Computed values

Formula & Space group & System & Theory & Atomic volume [Å^3/atom] & expt. \\
\hline
ordered Ba$_{0.5}$Sr$_{0.5}$HfO$_{3}$ & P4/mmm & -1% biaxial strain in the (100) plane & SevenNet-0 (machine-learned potential) & 14.3 & - \\
Rb$_{2}$Se$_{3}$ & Cmc2$_{1}$ & -2.25% uniaxial strain along [010] & vdW-DF-C09 & 31.8 & unstrained Rb2Se3 (Cmc21): volume = 34.02 Å³/atom (diffraction) \\